Computed values

At the r²SCAN+U level, V8Nb7SiO32 (space group No. 1) (remark: the magnetic order is undecided) shows a maximum local magnetic moment of 1.46 Bohr magnetons, a μ_0M_s of 0.16 T and an energy of the lowest non-ferromagnetic order relative to the ferromagnetic state of -6 meV per magnetic atom.
According to r²SCAN+rVV10, Sr3BiI3 (space group Pm-3m) has a total magnetic moment per atom of 0.00 μB/atom.
At the DFT-r2SCAN level, the (311) surface of Ba2GaNbO6 (space group Fm-3m) (remark: may be polar) shows a surface energy of 1.82 J/m2.
At the HSE06+D3 level, PtSeO3 (space group C2/m) shows a ΔEf of -0.50 eV per atom.
At the DFT-r2SCAN level, Na7EuGa6AlGe5O24(BH4)2 (space group P1) shows a calculated bandgap energy of 0.14 eV.
According to DFT-r2SCAN, the (103) surface of AlOs4Hf2Sb (space group No. 123) (remark: may be polar) has a surface energy of 2.68 J/m2.
According to derived from HSE06, and from the study of doping limits (r²SCAN+rVV10, against HSE06's band edges), AlCuSiSe4 (space group No. 82) has a doping-limit window width of 1.20 eV.
According to r²SCAN+rVV10, ZnCs2Se2 (space group No. 12) has a volume per atom of 43.3 Å³ per atom.
According to DFT-r2SCAN, magnesium niobate (MgNb2O6) (space group No. 147) has an incompressibility of 124 GPa.
At the a learned potential, on a structure that the potential relaxed and DFT didn't level, BeW4B4 (space group No. 63) shows an equilibrium volume V0 from ML force field relaxation only (no DFT relaxation) of 9.96 Å³ per atom, a MLIP formation energy (MLIP-relaxed structure, no DFT relaxation) of -0.276 eV per atom and a ML-potential decomposition energy (negative if stable, structure relaxed by the potential and not by DFT) of 61 meV/atom.
According to DFT-r2SCAN, a neutral N vacancy in CuZn3Zr4N8 (space group Cm) (N-rich) has a formation enthalpy of -0.43 eV.
According to DFT-r2SCAN, α-V3S has a volume per atom of 12.5 Å³ per atom. Measurements on it find a volume of 12.86 Å³/atom (diffraction).
According to DFT-r2SCAN, the (011) surface of SrLaMgTaO6 (space group Pc) has a surface energy of 1.49 J/m2.
According to DFT-HSE06, Gd2La4O9 (space group No. 12) has a ΔEf of -3.51 eV per atom.
According to MS2, Pt4Y3 (space group No. 148) has a volume per atom of 20.2 Å³ per atom.
According to DFT-HSE06, La2BeAl2O7 (space group P-421m) has a calculated bandgap energy of 6.12 eV.